First-principles data

compound & space group & system & functional & remark & result & experiment \\
\hline
β-silicon nitride & - & neutral V$_\text{Si}$, supercell of 42 atoms, under silicon-rich conditions & GGA-PBE & doubtful: it includes the strain energy of another functional's geometry & formation energy E$_{f}$ 11.4 eV & - \\
manganese aluminum boride MAB phase & Cmmm, #65 & - & GGA-PBEsol & - & unit cell dimension a 2.870 Å; unit cell dimension b 11.00 Å; lattice parameter c 2.797 Å & a = 2.919, b = 11.06, c = 2.901 Å (orthorhombic Fe2AlB2-type MAB phase, ceramic, XRD Rietveld refinement, on the paper's own axes) \\
ThCr$_{2}$B$_{6}$ & Immm, #71 & F$_\text{B}$ (site 2 of 2), with 16.7% fluorine & GGA-PBEsol & - & DOS near E$_{F}$ (about ±0.4 eV) 0.481 states/eV per atom; degree of spin polarisation around E$_{F}$ 7.03 %; net μ$_{spin}$ per cell 1.389 Bohr magnetons & - \\
NiZnSn2 & - & (10-10) film, about 7 Å thick & GGA-PBEsol & - & electron work function 4.3 eV & - \\
iron & - & slab cut parallel to the (110) plane, ca. 8 Å thick, outermost iron exchanged for ruthenium & GGA-PBE & - & calculated band gap 0.0 eV & - \\
ordered Al$_{0.75}$Ga$_{0.25}$Sb & P-43m, #215 & - & GGA-PBEsol & - & unit cell dimension a 6.155 Å & - \\
Al2PAs & R3m & neutral As interstitial, 28-atom cell & mBJ & doubtful & net μ$_{spin}$ per cell 1 Bohr magnetons & - \\
ordered Sn$_{0.75}$Si$_{0.25}$O$_{2}$ & R-3, #148 & neutral V$_\text{Sn}$, 24-site supercell, all Δμ = 0 relative to the elemental phases & GGA-PBEsol & doubtful & formation energy E$_{f}$ 10.7 eV & - \\
WMo2S3Se3 & Cm & sheet, 1 layer & r²SCAN+D3(BJ) & - & calculated band gap 1.7 eV & - \\
CuAu-ordered AlInAs2 & P-4m2 & - & GGA-PBEsol & - & cell volume per atom 25 Å³ per atom & - \\
BiSbSeTe2 & - & neutral Te vacancy (next to 1 Bi and 2 Sb) in a sheet, 20-atom cell & GGA-PBE & doubtful & E$_{vac}$ − E$_{CBM}$ 4.4 eV & - \\
B2 CoFe & Pm-3m & - & GGA-PBEsol & - & DOS near E$_{F}$ (about ±0.2 eV) 0.732 states/eV per atom; mean Fermi speed 3.814 10⁵ m/s; degree of spin polarisation around E$_{F}$ -56.70 %; largest local magnetic moment (spin contribution) 2.746 Bohr magnetons & ordered moment = 2.9 μB (for Fe) \\
zircon-type ZrSiO$_{4}$ & - & Cl$_\text{O}$, substitution level 1/24 & GGA-PBE & - & unit cell dimension a 6.779 Å; lattice parameter c 6.082 Å; average nearest-neighbor distance at the doped site 2.061 Å; volume change per atom 3.972 % & - \\
Co$_{3}$Ge$_{2}$SeS & R3m, #160 & - & PET-OMat-S (machine-learned potential) & doubtful: the cell and its end members may not have kept one structure & mixing energy relative to Co$_{3}$Ge$_{2}$Se$_{2}$ and Co$_{3}$Ge$_{2}$S$_{2}$ in the R-3m structure -0.631 meV atom⁻¹ & - \\
ordered Ta$_{0.5}$Nb$_{0.5}$Te$_{4}$ & P422, #89 & - & DFT-LDA & doubtful: the cell and its end members may not have kept one structure & mixing energy relative to NbTe$_{4}$ and TaTe$_{4}$ in the P4/mcc structure -0.161 meV atom⁻¹ & - \\
boron arsenide & - & neutral V$_\text{As}$ in a sheet, 32-atom supercell & r²SCAN & - & net μ$_{spin}$ per cell 1 Bohr magnetons & - \\
ordered ZnS$_{0.5}$Se$_{0.5}$ & R3m, #160 & - & HSE & - & calculated band gap 2.7 eV & - \\
(110)-oriented ZrTaC$_{2}$ surface & P4/mmm, #123 & film thickness 4.6 Å & GGA-PBE & - & average nearest-neighbor distance 2.205 Å; vertical distance between the film's topmost and bottommost nuclei 2.317 Å; minimum distance between any two atoms 2.125 Å & - \\
(110)-oriented Pd$_{2}$LiBi surface & Fm-3m, #225 & film thickness 4.6 Å & GGA-PBE & doubtful: it includes the strain energy of another functional's geometry & specific surface energy 0.6 J m⁻² & - \\
Lu3Sc5Te & P-62m & - & SevenNet-0 (machine-learned potential) & - & cell volume per atom 26 Å³ per atom & - \\
ordered Na$_{2}$S$_{0.5}$Se$_{0.5}$ & P4/mmm, #123 & - & SevenNet-l3i5 (machine-learned potential) & - & ΔH$_{f}$ -1.1 eV/atom & - \\
(110)-oriented Fe$_{2}$CoNi$_{2}$ surface & I4/mmm, #139 & film thickness 7.0 Å & GGA-PBEsol & - & specific surface energy 2.8 J m⁻² & - \\
zirconium ditelluride & P-3m1, #164 & neutral V$_\text{Te}$, +1% biaxial strain in the (0001) plane, 27-atom supercell & PBE+D3(BJ) & - & average outward displacement of the defect's nearest neighbors 0.278 Å; largest host-atom relaxation distance 0.284 Å & - \\
(111)-oriented antifluorite potassium selenide surface & - & film thickness 12.9 Å & GGA-PBE & - & valence band maximum below the vacuum level 3.4 eV & - \\
CrCTe & Pmn2$_{1}$, #31 & N$_\text{C}$, with 12.5% nitrogen & GGA-PBE & - & unit cell dimension a 3.385 Å; unit cell dimension b 4.761 Å; lattice parameter c 5.790 Å; mean distance between the dopant and its 4 nearest neighbours 2.093 Å; volume change per atom 0.141 % & - \\
(010)-oriented NiAl$_{2}$ surface & P2$_{1}$/m, #11 & film thickness 4.2 Å & GGA-PBE & - & specific surface energy 1.4 J m⁻² & - \\
Cs2BiSbO4 & C2 & - & MACE-MPA-0+D3(BJ) (machine-learned potential) & doubtful: it relaxed to a cell whose proportions differ from the given one's by over 8% & compression modulus 25 GPa & - \\
(110)-oriented Ti$_{2}$ZnSi surface & Pmmm, #47 & film thickness 6.7 Å & GGA-PBEsol & - & DOS near E$_{F}$ (about ±0.2 eV) 1.169 states/eV per atom & - \\
YCu & Pm-3m & (110) surface, 4.8 Å film & DFT-LDA & - & DOS near E$_{F}$ (about ±0.2 eV) 1.171 states/eV per atom & - \\
(100)-oriented GaB$_{2}$As$_{3}$ surface & Imm2, #44 & film thickness 5.4 Å & PET-MAD-S 1.6+D3(BJ) (machine-learned potential) & - & specific surface energy 1.2 J m⁻² & - \\
Hf$_{5}$ZrSi$_{2}$O$_{16}$ & I-4m2, #119 & - & GGA-PBEsol & - & conduction-band effective mass 1.98 m0 & - \\
Mg2TiGeO6 & R3 & - & GGA-PBEsol & - & unit cell dimension a 5.017 Å; lattice parameter c 13.76 Å & - \\